Task: estimate the WC result for cuprostibite (Cu2Sb).
Answer: density of states within about 0.2 eV of the Fermi level 0.310 states/eV per atom

Task: estimate the EAM (force field) result for a (010)-oriented surface of Ti2TaMo3 in Cmmm (t_film = 6.9 Å).
Answer: surface energy 1.88 J/m2

Q: What does rev-vdW-DF2 give for SrAgSF in P4/nmm?
A: The computed band gap is 1.18 eV.

Q: What does DFT (LDA) give for Ba2CaPbO in P4/mmm?
A: The volume is 28.0 Å³/atom.

Q: What does PET-OMAD-S (machine-learned potential) give for Hf2CN in P4/mmm?
A: The volume is 11.8 Å³/atom.

Q: What does DFT-PBEsol give for the (11-20) surface of In5PAsSb3 in R3m (6.7 Å film)?
A: The electron affinity is 4.52 eV.

Task: estimate the MACE-MPA-0 (machine-learned potential) result for LaNi2SnSi in I4mm.
Answer: energy of formation -0.64 eV/atom

Q: What does DFT (LDA) give for a (11-20)-oriented surface of WMo2C3 in P-6m2 (t_film = 7.2 Å)?
A: The work function is 4.70 eV.

Task: estimate the DFT-PBEsol result for a neutral vacant Se site (VSe) (next to 4 Cd) in Cd4Zn2S3Se3 in P3m1 (36-atom supercell, elemental reference states).
Answer: defect formation energy 2.22 eV

Q: What does PBE+D3 give for an atomically thin sheet of AgSiF6 in P-1 (1L nanosheet)?
A: The computed band gap is 0.00 eV.

Q: What does DFT-PBEsol give for yavapaiite-type BaMoP2O8?
A: The energy of formation is -2.47 eV/atom.

Q: What does EAM (force field) give for NiAl in R-3m?
A: The volume is 12.2 Å³/atom.
In experiments on NiAl (Pm-3m), the volume is 11.96 Å³/atom (diffraction).